Calculated properties

| formula | symmetry | system | method | remark | result | experimental value |
|---|---|---|---|---|---|---|
| Mn2Ta2O7 | Fd-3m | -0.8% biaxial strain in the (001) plane | DFT-PBE | not the ground state | magnetic moment per atom 0.91 μB/atom | - |
| cubic MoP | #225 | - | DFT-PBE | - | near-Fermi-level density of states (DOS, window half-width ≈ 0.2 eV) 1.252 states/eV per atom; mean carrier speed at the Fermi energy 3.739 10⁵ m/s; relative energy E_rel vs. the WC-type polymorph 674.2 meV per atom | - |
| NaMnCu2F7 | C2/c | - | DFT-r2SCAN | - | largest atomic spin magnetic moment 4.580 μB | - |
| tetragonal RuO2 | #141 | - | DFT (LDA) | - | density of states at the Fermi energy 0.713 states/eV per atom | - |
| monoclinic B3Al2Sb5 | #5 | - | DFT-PBE | - | cell parameter a 12.46 Å; b 5.686 Å; lattice constant c 8.862 Å; crystal density 5.101 g/cc; mean NN distance 2.386 Å; β (conventional cell) 133.9 deg | - |
| monoclinic ZrTiGe2Si2 | #5 | (001) plane strained biaxially by +3% | PET-OMat-S (machine-learned potential) | - | E_strained − E_unstrained 19.75 meV per atom; direction-averaged in-plane stress σip (positive for tension) 6.040 GPa | - |
| tetragonal NbAlN | #129 | - | PET-OMAD-S (machine-learned potential) | - | elastic stiffness coefficient c11 366.4 GPa; elastic stiffness coefficient c12 131.8 GPa; elastic stiffness coefficient c13 78.17 GPa; elastic stiffness coefficient c33 178.0 GPa; elastic stiffness coefficient c44 -15.95 GPa | - |
| rhombohedral CaZnO2 | #160 | - | DFT-PBEsol | - | ΔEf -2.09 eV atom⁻¹ | - |
| MgZn4O5 | I-4m2 | -2.25% uniaxial strain along [001] | DFT-PBEsol | - | E_strained − E_unstrained 1.049 meV per atom | - |
| tetragonal YTaO4 | #115 | at 4 gigapascals | MACE-MPA-0 (machine-learned potential) | - | atomic volume 11.4 Å³ per atom | YTaO4 (P2/c) at ambient pressure: volume = 12.25 Å³/atom (diffraction) |
| rutile-type WO2 | - | - | DFT-PBEsol | - | ΔEf -1.97 eV atom⁻¹ | WO2 (P21/c): formation enthalpy = -570 kJ/mol (298 K) |
| trigonal Ni3AuIn2 | #164 | - | DFT-PBE | - | near-Fermi-level density of states (DOS, window half-width ≈ 0.2 eV) 0.559 states/eV per atom; ħω_p (directional average) 5.690 eV; intraband plasma frequency ωp (E ∥ ab) 6.017 eV; Drude plasma energy ħω_p along the c axis 4.971 eV; direction-averaged ρλ 9.058 10⁻¹⁶ Ω m²; ab-plane ρ × λ 8.256 10⁻¹⁶ Ω m² | - |
| α-AgF2 | Pbca | - | DFT (LDA) | - | near-Fermi-level density of states (DOS, window half-width ≈ 0.4 eV) 0.546 states/eV per atom | - |
| rhombohedral Ta2CrC2 | #166 | collinear AFM, moments changing sign from one (11-20) plane to the next | DFT (LDA) | - | calculated Eg 0.00 eV | - |
| monoclinic Sn2GeSiO8 | #10 | - | DFT-PBEsol | - | calculated Eg 1.43 eV | - |
| orthorhombic Al4PAs3 | #38 | (001) plane strained biaxially by -2.4% | DFT-PBEsol | - | longest Al bond length in the first coordination shell 2.446 Å; (001) out-of-plane strain 2.375 % | - |